DFT results

CuGa3La (Fmm2) by MACE-MPA-0 (machine-learned potential) => cell volume per atom 20 Å³/atom; vs experiment: CuGa3La (I4mm): volume = 19.17 Å³/atom (293 K, diffraction)
In3AlS6 (Cm), at 2 GPa by HSE06+D3 (remark: without LO-TO splitting) => ω_max(Γ) 556 1/cm
H4PtSr2 (I4/mmm) by DFT-PBEsol (remark: without LO-TO splitting) => ω_max(Γ) 1993 1/cm
Ga2AlN2P (Imm2), +0.5% biaxial strain in the (100) plane by DFT-PBEsol => strain energy per atom 0.643 meV/atom, average in-plane normal stress (+ tensile, − compressive) 1.534 GPa
Rb5AgO2Te (P4/mmm) by HISS => calculated smallest direct gap 2.981 eV
Ir5Ni (P-6m2) by DFT-r2SCAN => crystallographic density Dx 20.56 g cm⁻³, mean nearest-neighbor separation 2.635 angstrom, cell length a 2.717 angstrom, c 12.88 angstrom, mean distance between the iridium site and the 12 closest atoms 2.698 angstrom
CN3V2W2 (Pm) by DFT-PBEsol => bulk elastic modulus 333 GPa
MgAg2SnS4 (P-42m) by MVS => electron effective mass m* 0.26 m_e
WTiGe2 (P-6m2) by r²SCAN+SOC => cell volume per atom 16 Å³/atom
AuSbSn2 (R-3m), +2% biaxial strain in the (0001) plane by SCAN+rVV10 => density of states within about 0.2 eV of the Fermi energy 0.465 states/eV per atom, mean Fermi velocity ⟨vF⟩ 9.298 10⁵ m/s, strain energy per atom 4.095 meV/atom, average in-plane normal stress (+ tensile, − compressive) 1.264 GPa
ordered Sr0.5Ba0.5O2 (C2/m) by DFT-PBEsol (remark: without LO-TO splitting) => ω_max(Γ) 921 1/cm
MgS3Zn2 (P3m1), at 2 GPa by DFT-HSE06 => calculated band-gap energy 3.7 eV
ordered Ga0.5Al0.5N (Pmmn), -1% biaxial strain in the (100) plane by DFT-r2SCAN => d_max from N to its first coordination shell 2.109 angstrom, strain along the (100) plane normal 0.371 %
Al2BaS4 (I422) by PET-MAD-S 1.6 (machine-learned potential) => Hill shear modulus 22.03 GPa, Young's modulus (Voigt–Reuss–Hill average) 54.78 GPa, C11 58.22 GPa, C12 19.20 GPa, C13 16.75 GPa, C33 108.6 GPa
GaSiTa2 (R3m) by TM => formation energy from the elements 0.0 eV atom⁻¹
Se3Sr2 (I41md) by DFT (LDA) (remark: without LO-TO splitting) => ω_max(Γ) 210 1/cm
PbTi (Cmcm) by HISS => calculated band-gap energy 0.0 eV
AgAuCuIn (P42/mmc) by SevenNet-0 (machine-learned potential) => min. optical phonon freq. at Γ (imag. as negative) 34.13 1/cm
CaF2-type NiSi2 by DFT (LDA) (remark: without LO-TO splitting) => ω_max(Γ) 336 1/cm
ordered In0.4Al0.6As (I-4m2), at 3 GPa by DFT-PBEsol => min. optical phonon freq. at Γ (imag. as negative) 44.40 1/cm
LaO6RuSr2 (R-3) by PBEsol+DMFT (remark: not the ground state) => largest long-lived d-shell local moment in the paramagnetic state 2.405 μB, maximum short-time (τ = 0) d-shell moment 2.712 μB
InLaSSe (Pm) by WC (remark: without LO-TO splitting) => ω_max(Γ) 205 1/cm
AgAlGeS2Se2 (C2) by WC => cell volume per atom 23 Å³/atom
CdI4Li2 (P-42m), -1.2% biaxial strain in the (001) plane by DFT (LDA) => total (electronic + ionic) dielectric constant 6
LaPt2ScZn (I-4m2), +3% biaxial strain in the (001) plane by HSEsol (remark: without LO-TO splitting) => ω_max(Γ) 244 1/cm
S4SnW (P2/m) by rVV10 => cell volume per atom 22 Å³/atom
AlInSe3 (Cc) by HSEsol => calculated band-gap energy 2.1 eV
Co4N (Pm-3m), -3% biaxial strain in the (111) plane by DFT-PBEsol => min. optical phonon freq. at Γ (imag. as negative) 83.65 1/cm
AsBa4I5 (C2/m) by PET-OMat-S (machine-learned potential) => bulk elastic modulus 10 GPa
IIrO6Sr (P312) by DFT-r2SCAN => formation energy from the elements -1.3 eV atom⁻¹
GeHfO3 (R3m) by SG4 => electron effective mass m* 0.61 m_e
S3Se3TiZr2 (P3m1) by GW (G0W0 from r²SCAN) => calculated smallest direct gap 1.255 eV